Rb3Mn2Cl7 (I4/mmm): theory against experiment

Lattice constant a: calculated: DFT (PBE) 5.097 Å | expt.: 5.059 Å (Sr3Ti2O7 type, X-ray powder diffraction); 5.089 Å (diffraction); 5.05 Å (diffraction)
Néel temperature: calculated: r2SCAN+U+rVV10 fit to orders, Monte Carlo 66 K; r2SCAN+U+rVV10 66 K; r2SCAN+U fit to orders, Monte Carlo 58 K | expt.: 64.5 K (Sr3Ti2O7 type, three-dimensional ordering, approximate)
Density: calculated: r2SCAN+rVV10 3.15 g/cm³; r2SCAN+U+rVV10 3.1 g/cm³; DFT (PBE) 2.99 g/cm³; r2SCAN+U 3.02 g/cm³ | expt.: 3.01 g/cm³ (Sr3Ti2O7 type, immersion); 3.06 g/cm³ (Sr3Ti2O7 type, X-ray density); 3.04 g/cm³ (Sr3Ti2O7 type, pycnometry)
Volume: calculated: r2SCAN+U 28.16 Å³/atom; r2SCAN+rVV10 26.96 Å³/atom; r2SCAN+U+rVV10 27.46 Å³/atom; DFT (PBE) 28.4 Å³/atom | expt.: 28.21 Å³/atom (diffraction); 27.78 Å³/atom (diffraction)
Lattice constant c: calculated: DFT (PBE) 26.36 Å | expt.: 26.14 Å (diffraction)